Calculated properties

Task: estimate the PBE+D3(BJ) result for Ga2TeSe [P-3m1] (remark: doubtful: the gap is so narrow that the bands may be inverted).
Answer: electron band mass 0.07 m0

Q: What does PBE+D3(BJ) give for RbSnBr2I [P4/mmm] (remark: without LO-TO splitting)?
A: The top zone-centre optical mode is 87 cm-1.

Task: estimate the GFN1-xTB (tight binding) result for ordered Ga0.75Al0.25As0.75Sb0.25 [Cm] (+1.8% [010]/[100] shear strain).
Answer: strain energy 0.508 meV/atom and σ_shear 0.369 GPa

Q: What does DFT-PBE give for marcasite FeS2 [Pnnm] (-2% biaxial strain in the (001) plane)?
A: The lowest zone-center optical phonon frequency (negative if imaginary) is 206.9 cm-1.

Task: estimate the GFN1-xTB (tight binding) result for Ge3C [R3m].
Answer: lowest zone-center optical phonon frequency (negative if imaginary) 62.27 cm-1

Task: estimate the PET-OMAD-S (machine-learned potential) result for NaCl-type LaAs (remark: without LO-TO splitting).
Answer: top zone-centre optical mode 110 cm-1

Task: estimate the HSE06@PBE result for ordered Al2S1.5Se1.5 [P2/m] (uniaxial strain ∥ [100]: -0.75%).
Answer: computed lowest direct band-gap energy E_dir 1.329 eV

Task: estimate the DFT (r2SCAN) result for siderite (FeCO3) [R-3c] (spins ferromagnetic).
Answer: magnetization M 0.8 μB/atom

Task: estimate the PET-MAD-S 1.6 (machine-learned potential) result for brookite TiO2 (+1.6% biaxial strain parallel to (010)).
Answer: atomic volume 11 Å^3/atom
When unstrained TiO2 (Pbca) is measured, the volume is 10.72 Å³/atom (diffraction).

Q: What does DFT-PBE give for pyrite-type GeO2 (remark: without LO-TO splitting)?
A: The top zone-centre optical mode is 659 cm-1.
Experimentally, GeO2 (rutile, P42/mnm) has a highest zone-centre phonon of 870 cm⁻¹ (single crystal, B2g, Raman).

Task: estimate the HSE06@PBE result for Cs2LiGaH4F2 [C2/m] (+2% axial strain along [001] at fixed cross-section).
Answer: computed bandgap energy 3.5 eV

Task: estimate the DFT (LDA) result for SrNbO2Te [P4/mmm].
Answer: elastic tensor component C33 173.0 GPa, elastic tensor component C44 10.19 GPa and Poisson's ratio ν_H in the Hill approximation 0.325

Task: estimate the PET-OMat-S (machine-learned potential) result for ScAlO3 [R3c] (+0.8% biaxial strain parallel to (0001)).
Answer: strain energy 1.883 meV/atom and mean in-plane normal stress in the tension-positive convention 3.627 GPa

Task: estimate the DFT (r2SCAN) result for LiH [Fm-3m] (uniaxial strain ∥ [110]: +3%).
Answer: strain energy 2.058 meV/atom and uniaxial stress (+ tensile, − compressive) 2.657 GPa

Q: What does SevenNet-0 (machine-learned potential) give for Fe6PtNi [P4/mmm] (uniaxial strain ∥ [100]: -1%)?
A: The atomic volume is 12 Å^3/atom.

Task: estimate the DFT (LDA) result for Cd2SeTe [P4/mmm] (at 1.5 GPa).
Answer: density of states within about 0.2 eV of the Fermi energy 0.409 states/eV per atom and Fermi-surface average of v_F 4.784 10⁵ m/s